{"compound": "tetragonal InTlSe₂", "method": "vdW-DF-cx", "unit-cell parameter a [Å]": 7.984, "cell parameter along the c axis [Å]": 6.850, "measured": "a = 8.084, c = 6.844 Å (TlSe type, 298 K, X-ray powder diffraction)"}
{"compound": "KV₂O₁₃I₃", "space_group": "#46", "method": "vdW-DF2", "unit-cell parameter a [Å]": 14.100, "b lattice parameter [Å]": 10.665, "cell parameter along the c axis [Å]": 8.298, "measured": "a = 14.136, b = 10.201, c = 8.064 Å (293 K, diffraction, on the paper's own axes)"}
{"compound": "orthorhombic ZnSiN₂", "method": "BLYP", "unit-cell parameter a [Å]": 5.329, "b lattice parameter [Å]": 6.366, "cell parameter along the c axis [Å]": 5.115, "measured": "a = 5.246, b = 6.28, c = 5.022 Å (powder XRD, on the paper's own axes)"}
{"compound": "PbO", "space_group": "#129", "method": "LDA", "unit-cell parameter a [Å]": 3.944, "cell parameter along the c axis [Å]": 4.891, "measured": "a = 3.976, c = 5.023 Å (tetragonal)"}